Crystal, Symmetry, System, Functional, Remark, Result, measured
Zn2PtSi, P63/mmc, -, GGA-PBEsol, -, elastic constant C33 267.0 GPa; elastic constant C44 30.19 GPa; Poisson's ratio (Voigt–Reuss–Hill average) 0.385; polycrystalline longitudinal elastic wave velocity vl 4.466 km/s; aggregate shear-wave velocity VS 1.929 km/s; ΘD (elastic) 263.9 K, -
Nb4SeS3, P-6m2, -, r²SCAN, -, mean density of states in a window of roughly ±0.4 eV centred on EF 0.542 states/eV per atom; maximum phonon frequency at Γ (simulation cell) 379.6 1/cm; NbS–NbSe mixing energy (P-6m2 endmembers as reference) -5.609 meV atom⁻¹, -
NaKH4N2, Pm, -, PBEsol+D3(BJ), doubtful: it includes the strain energy of another functional's geometry, KH2N–NaH2N mixing energy (P21/m endmembers as reference) 30.06 meV atom⁻¹, -
AlCoTa, Imma, -, GAM, -, average volume per atom 13.8 Å3/atom, -
gamma-CuBr, -, under 1 GPa pressure, DD-r2SCANH, -, calculated lowest direct bandgap 1.787 eV, "CuBr (cubic, F-43m) at ambient pressure: band gap = 2.94 eV (300 K, direct)"
Ni2P, Fm-3m, -, HSE, -, mean density of states in a window of roughly ±0.2 eV centred on EF 0.537 states/eV per atom; Fermi-surface average of vF 6.923 10⁵ m/s, -
La4Se3SF4, Fmm2, -, vdW-DF2, -, average volume per atom 22.6 Å3/atom, -
Sc2Si, P-62m, on the lattice of Ti2Si, TPSS, -, calculated band gap 0.00 eV, -
AgLaO3, Ama2, using the LaCuO3 cell parameters, revPBE0, without LO-TO splitting, highest optical phonon frequency at Γ 686 1/cm, -
CuTiHf, I4mm, uniaxial strain ∥ [100]: +3%, mBEEF, -, average volume per atom 16.7 Å3/atom, -
La2CaTe3, P-3m1, -, GGA-PBEsol, -, average volume per atom 32.1 Å3/atom, -
CdZnHgMgTe4, Cm, -, GAM, -, average volume per atom 36.2 Å3/atom, -
NbZr2, Cmcm, -, PBEsol+DMFT, -, long-time d-shell moment in the paramagnet (maximum over sites) 0.181 Bohr magnetons; largest instantaneous d-shell magnetic moment 1.774 Bohr magnetons; effective mass enhancement 1.057, -
Tl3InP2Bi2, C2, -, r²SCAN, "doubtful: differences from other cells or methods may come from unequal k-meshes, smearings or other settings", lowest optical phonon frequency at Γ (imaginary shown as negative) 15.31 1/cm, -
CuSrO2, Cmmm, -, GGA-PBEsol, -, average volume per atom 12.9 Å3/atom, -
wurtzite ZnS, P63mc, under 4 GPa pressure, WC, -, calculated band gap 2.21 eV, "ZnS (2H, P63mc) at ambient pressure: band gap = 3.91 eV (2 K, gap at Gamma)"
Mo2NbZrN4, Pmm2, -, PET-OMat-S (machine-learned potential), -, E_form -0.85 eV atom⁻¹, -
Mo3C, Immm, -, r2SCAN+rVV10, -, average volume per atom 13.2 Å3/atom, -
alpha-N, Pa-3, under 2 GPa pressure, HSE06+D3, without LO-TO splitting, highest optical phonon frequency at Γ 2568 1/cm, N2 (Pa-3) at ambient pressure: highest zone-centre phonon = 2328 cm⁻¹ (Raman)
Cs2LiAlCl6, Fm-3m, at 1.5 GPa, r2SCAN+D4, without LO-TO splitting, highest optical phonon frequency at Γ 344 1/cm, -
GaBeB, F-43m, -, AM05, -, lowest optical phonon frequency at Γ (imaginary shown as negative) 404.4 1/cm, -
SnTi3, Pm-3m, "uniaxially strained by +1% along [111], zero transverse strain", GGA-PBEsol, -, lowest optical phonon frequency at Γ (imaginary shown as negative) 160.9 1/cm, -
CsSiH3, P21/m, -, r²SCAN, without LO-TO splitting, highest optical phonon frequency at Γ 1955 1/cm, -
ZnAuLaSb2, P3m1, -, SCAN+rVV10, -, average volume per atom 26.9 Å3/atom, -
As4Se3, R-3m, under 1.5 GPa pressure, LDA, -, lowest optical phonon frequency at Γ (imaginary shown as negative) 51.84 1/cm, -
Tl3H2F, I4/mmm, -, MVS, -, electron effective mass 0.34 m₀, -
AuMgCsSe2, Cmme, -, r2SCAN+SOC, -, electron effective mass 0.41 m₀, -
GaCuPdLa, R3m, -, MACE-MPA-0 (machine-learned potential), -, average volume per atom 20.6 Å3/atom, -
GaAgAuPd, I-4m2, -, PET-OMat-S (machine-learned potential), doubtful: the cell is unstable against strain in DFT, elastic constant C11 84.77 GPa; elastic constant C12 165.7 GPa; elastic constant C13 105.8 GPa; elastic constant C33 145.1 GPa; elastic constant C44 22.83 GPa, -
Bi2Ca2Sr2S, I4/mmm, uniaxial strain ∥ [001]: -3%, PET-MAD-S 1.6 (machine-learned potential), -, energy difference ΔE with respect to the unstrained lattice 8.619 meV atom⁻¹; uniaxial stress σ (positive in tension) -2.745 GPa, -
Ca4AsPO, I4mm, -, r²SCAN, -, calculated lowest direct bandgap 1.837 eV, -
In3AlBa2O8, P3, -, r²SCAN, -, mass per unit volume 5.068 g/cm^3; ⟨dNN⟩ 2.047 angstrom; unit-cell edge length a 5.603 angstrom; c-axis lattice parameter 9.327 angstrom; mean bond length at the Al site for 4-fold coordination 1.763 angstrom; mean bond length at the In site for 4-fold coordination 2.032 angstrom, -